DFT results

HSE06 run on Sc5Pt2Au3Sn3Bi2 (Imm2) finished: computed minimum direct band gap = 0.55 eV, ρ_calc = 9.71 g/cc, E_hull (compound itself excluded from the hull) = 0 meV/atom
Boltzmann equation in r²SCAN run on Zn4B6O13 (I-43m), temperature: 300 finished: r2SCAN BTE mode-averaged phonon linewidth normalized by frequency at 300 K = 0.99 %
HSE06 run on NaYSnTe3 (C2/m) finished: computed minimum direct band gap = 1.03 eV
r2SCAN run on In3Ir4Sb3Te6 (R3) finished: shear modulus G = 52 GPa, Young's modulus E = 131 GPa
HSEsol run on OsGaAl (Fdd2) finished: ion-clamped dielectric constant = 17.47, min ω_opt(Γ) = 113 cm⁻¹, maximum phonon frequency ω_max at Γ (with NAC) = 414 cm⁻¹
r²SCAN+U+rVV10 run on Cd2Ni3O8 (C2/m), temperature: 300 finished: κ_L along c at 300 K (r2SCAN+U, phonon BTE) = 15.75 W m⁻¹ K⁻¹
LDA run on ordered SnSb0.5As1.5 (Immm) finished: B_0 = 78 GPa
r²SCAN, harmonic run on ZnAl3ZrN5 (R3m) finished: lowest zone-centre optical mode frequency calculated with r2SCAN (negative if imaginary) = 95 cm⁻¹, highest zone-centre mode frequency from r²SCAN, neglecting LO–TO splitting = 841 cm⁻¹, lowest phonon frequency at cell-doubling wave vectors from r2SCAN (negative values denote imaginary modes) = 50 cm⁻¹, frequency of the most unstable phonon mode from r2SCAN (negative, or 0 if all modes are stable) = 0 cm⁻¹, highest phonon frequency calculated with r2SCAN = 869 cm⁻¹, average phonon frequency (r2SCAN) = 449 cm⁻¹
r2SCAN run on CoGe2 (Fm-3m) finished: B_0 = 141 GPa
PBEsol run on Hf2TiPt2AuZn3 (Cmcm) finished: B_0 = 163 GPa
PBEsol run on Li2MgGa (F-43m) finished: atomic volume = 16.9 Å^3/atom
r2SCAN run on MgNi3O7(1-11) surface (P-1), NM calculation (remark: may be polar) finished: specific surface energy = 1.10 J/m2
r²SCAN+rVV10 run on ordered Mg0.5Zn0.5GeAs2 (Pc) finished: formation energy from the elements = -0.26 eV/atom
r2SCAN run on BePtS2 (P-4m2) finished: ρ_calc = 6.73 g/cc, E_hull (compound itself excluded from the hull) = 22 meV/atom, energy of cohesion = 4.71 eV/atom
r2SCAN run on 1T-RhTe2 (P-3m1) finished: B_0 = 48 GPa
HSE06 run on SrHgO2 (R-3m) finished: HSE06 conduction-band complexity factor = 5.8, HSE06 electron effective mass along the lightest direction = 0.62 m_e, HSE06 electron effective mass along the heaviest direction = 1.64 m_e, smallest HSE06 direct gap between the first and second conduction bands near the band edge = 2.24 eV, assured Fermi surface complexity factor for electrons from HSE06 = 1.2, assured m*_DOS,e (HSE06) = 0.74 m_e
HSE06+D3 run on GaTeBr (Pnnm) finished: computed E_gap = 2.91 eV
r2SCAN run on YZr2Pt2AuSb4 (I-42d) finished: atomic volume = 22.1 Å^3/atom
r2SCAN run on Fe3N (I41/amd) (remark: the magnetic order is undecided) finished: maximum magnetic moment on an individual atom = 2.75 Bohr magnetons, volume magnetization μ_0M = 0.00 T, absolute DOS spin polarization at E_F = 0.00 % [measured: Fe3N (P6322): ordered moment 2.2 μB (powder, for Fe, 4.2 K, time-of-flight neutron diffraction); Fe3N (ε, P6322): saturation magnetisation 1.407 T (298 K)]
r2SCAN run on AgCu2PSe4(102) surface (I-42m) finished: specific surface energy = 0.36 J/m2
r²SCAN+rVV10 run on Bi6ZrTe5 (P-3m1) finished: B_0 = 30 GPa
harmonic phonons (r²SCAN+U, with PBEsol+U's Born charges) run on Fe2O3 (Cmc21), element: Fe finished: RMS displacement of Fe along one axis at 0 K (r2SCAN+U) = 0.0427 Å, RMS displacement of Fe along one axis at 298 K (r2SCAN+U) = 0.095 Å
r²SCAN+U run on Co3Mn7O11 (P21), temperature: 300 (remark: without scattering by spins) finished: lattice thermal conductivity along the most conductive direction at 300 K (BTE, r2SCAN+U) = 4.21 W m⁻¹ K⁻¹, orientation-averaged κ_ph at 300 K with all elements monoisotopic (Boltzmann transport, r2SCAN with a Hubbard U correction) = 3.26 W m⁻¹ K⁻¹, lattice thermal conductivity along the a axis at 300 K from the Boltzmann transport equation with r2SCAN+U = 2.81 W m⁻¹ K⁻¹, b-axis κ_L at 300 K from the phonon BTE with r2SCAN+U = 4.21 W m⁻¹ K⁻¹, κ_L along c at 300 K (r2SCAN+U, phonon BTE) = 2.77 W m⁻¹ K⁻¹
r2SCAN run on Ra2PbTiO6(210) surface (Fm-3m) (remark: perhaps lowered by a distortion) finished: specific surface energy = 0.91 J/m2